DFT results

GaAlS₂Se [Cm, monoclinic]
functional: HSE12
volume per atom: 23.2 Å³ per atom

Pb₅S₂SeTe₂ [C2/m, monoclinic]
functional: B3LYP+SOC
theoretical bandgap: 0.62 eV

ScPt₂Ga [P4/mmm, tetragonal]
functional: HSE06
theoretical bandgap: 0.00 eV

CaGeO3 [R-3]
functional: r2SCAN+rVV10
volume per atom: 11.5 Å³ per atom
experiment: CaGeO3 (Pnma): volume 10.32 Å³/atom (diffraction)